compound, symmetry, functional, result, experiment
cubic ZrN, -, DFT-LDA, stiffness matrix element C44 135.5 GPa, "C44 138 GPa (295 K, neutron scattering)"
AlMnO3, "P-1, No. 2", mBJ, net spin moment 0.00 μB/atom, -